Simulation summary

When TaOI2 in C2/m, #12 is calculated with r2SCAN+rVV10, the energy of formation is -1.47 eV per atom.

We ran DD-r2SCANH with spin-orbit coupling on Cs2CuScCl6 in Fm-3m, #225 and found that its excess of the least direct gap over the band gap by DD-r2SCANH is 0.08 eV.

When Ti4FeGeSb2 in I4/mcm (double counting: fixed, kelvin: 600) is calculated with PBEsol+DMFT at 600 K with a fixed double counting, the magnetic ions' share of the states at the poorer edge of the gap by DMFT, taken as 0 if there is no gap or a wide band sets it is 0.0 %.

We ran r2SCAN+U on LiSr2NiO6 in R-3m and found that its energy of formation is -1.72 eV per atom.

We ran r2SCAN+D4 on CuSi2O5 in Ama2, #40 and found that its energy of formation is -2.40 eV per atom.

When MnCl in P-3m1 is calculated with r2SCAN+U+rVV10, the calculated band gap is 1.02 eV.

When TlF in Fm-3m, #225 is calculated with r²SCAN, the volume is 21.6 Å³ per atom. In experiments on TlF (Pma2), the volume is 20.52 Å³/atom (diffraction).

When KYSiS4 in P21, #4 is calculated with HSE, the calculated least direct gap is 3.92 eV.

When ScCr2 in I4122, #98 is calculated with r²SCAN, the largest atomic moment is 3.13 μB, the magnetisation is 0.00 T, the size of the spin polarisation at Fermi level is 0.0 % and the lead of parallel spins over the best other order is -370 meV per magnetic atom.

We ran r²SCAN on Ba6La2NiC in P-3m1, #164 (no spin) and found that its volume is 44.1 Å³ per atom.

When NaMnZnSb2 in P3m1, #156 is calculated with r²SCAN, the volume is 25.9 Å³ per atom.

We ran HSE on chalcopyrite MgSiN2 and found that its net moment is 0.00 μB per atom.

We ran HSEsol on AgPS3 in C2/m, #12 and found that its volume is 21.5 Å³ per atom. Experiment gives it a volume of 21.13 Å³/atom (diffraction).

We ran r²SCAN on Ta3C2P in P63/mmc, #194 and found that its shear modulus is 178 GPa and its Young's modulus is 442 GPa.

We ran r²SCAN on LaNiRuP2 in I-4m2, #119 and found that its largest atomic moment is 0.27 μB, its magnetisation is 0.08 T, its size of the spin polarisation at Fermi level is 48 % and its lead of parallel spins over the best other order is 1 meV per magnetic atom.

We ran r²SCAN on Mn6FeRu in R-3m and found that its density is 7.52 g/cm³, its energy above competing phases is 64 meV/atom, its cohesive energy is 3.80 eV/atom and its states at Fermi level is 0.76 per eV per atom.

When SrGaTaO5 in C2/c, #15 is calculated with r²SCAN, the density is 6.36 g/cm³, the energy above competing phases is -5 meV/atom and the cohesive energy is 6.30 eV/atom.

We ran HSE on CsSb4O6I in P6/mmm, #191 and found that its calculated band gap is 3.29 eV.

When AgCrSe2 in R3m, #160 is calculated with r²SCAN, the bulk modulus is 71 GPa. Experimentally, it has a bulk modulus of 57.8 GPa (roughly, at room temperature, from ultrasonic speeds of sound).

When CsGeF3 in R3m, #160 (compare: mixture) is calculated with LDA against the same mixture, the energy in LDA above the mixture of its competing phases is 77 meV per atom.

When YFe8Ni4 in I4/mmm is calculated with r²SCAN, the energy of formation is -0.11 eV per atom.

When KNb3O8 in Pmmn, #59 is calculated with r2SCAN+rVV10, the energy of formation is -2.87 eV per atom.

We ran GGA-PBE on YAsSe in Pnma, #62 and found that its energy of formation is -1.43 eV per atom.

We ran r2SCAN+U on RbFeF4 in I41/a and found that its energy of formation is -2.75 eV per atom.